| compound | symmetry | system | functional | remark | calculated bandgap [eV] | experimental value |
|---|---|---|---|---|---|---|
| SnO2 | P6222 | - | RPBE | - | 1.56 | SnO2 (phase not stated): band gap 3.5 eV (approximate value, undoped n-type) |
| niobium(V) oxide | Pbam | +1% uniaxial strain along [010], other dimensions held | PBEsol | - | 2.54 | unstrained Nb2O5 (phase not stated): band gap 3.49 eV (approximate) |
| ordered Ga₀.₅Al₀.₅N | P3m1 | +1% biaxial strain in the (0001) plane, other dimensions held | HSE06@PBE | - | 3.84 | - |
| germania | C2/c | - | r2SCAN | - | 4.25 | GeO2 (amorphous): optical gap 5.63 eV |
| NaLaHfNbO₆ | F4̄3m | - | PBE | - | 0.00 | - |
| GeBi₂Se₂Te₂ | - | ultrathin sheet | HSE06@PBE | - | 1.21 | - |
| Sc₆InN₇ | R3̄m | - | LDA | - | 0.19 | - |
| K₂TaNbO₆ | P4/mmm | - | HSE06@PBE | - | 3.49 | KTa0.5Nb0.5O3 (alloy): band gap 3.6 eV |
| wurtzite aluminum arsenide | - | +1.5% uniaxial strain along [1-100] | GW (G₀W₀@PBEsol) | - | 2.17 | unstrained AlAs (F-43m): band gap 2.16 eV (approximate) |
| ScPb₂TaO₆ | Amm2 | - | r2SCAN+rVV10 | - | 3.26 | - |
| In₃TeSeS | Cm | +2% biaxial strain in the (100) plane | r2SCAN+rVV10 | - | 0.69 | - |
| SnGePCl | - | ultrathin sheet, +1.5% biaxial strain in its plane | HSE03 | - | 1.52 | - |
| zinc-blende gallium phosphide | F4̄3m | +2% uniaxial strain along [110], other dimensions held | LDA | - | 1.33 | unstrained GaP (F-43m): band gap 2.26 eV (300 K) |
| FeI₃O₉ | P6₃ | - | r2SCAN | not the ground state | 1.64 | band gap 2.1 eV (powder, optical absorption) |
| Ta₂NbN₃ | P3 | -2.4% uniaxial strain along [11-20] | LAK | - | 0.00 | - |
| Mn₆IrNi | P4/mmm | - | LDA | - | 0.00 | - |
| platinum disulfide | - | ultrathin sheet, on the lattice of PtSe2 | HSEsol | - | 2.04 | - |
| STO | Amm2 | - | GW (G₀W₀@PBE) | - | 3.45 | SrTiO3 (Pm-3m): band gap 3.26 eV (an indirect gap, at a low temperature, by optical absorption, on a single crystal) |
| Si₂GeN₄ | P2₁/m | -2.4% biaxial strain in the (100) plane | GFN1-xTB (tight binding) | - | 3.85 | - |
| B₂AsSb | R3m | +2% uniaxial strain along [0001] | HSEsol | - | 1.15 | - |
| Li₈MnO₆ | R3̄ | at 2.5 GPa | LDA | - | 1.72 | - |
| Cd5Zn3S7Se | R3m | - | PBE | - | 1.07 | - |
| t-zirconium dioxide | - | +1% uniaxial strain along [001] | HSE06@PBE | - | 6.14 | unstrained ZrO2 (tetragonal, P42/nmc): band gap 5.8 eV |
| Sc₂InGaS₆ | Cm | -1% biaxial strain in the (001) plane | r2SCAN+rVV10 | - | 1.75 | - |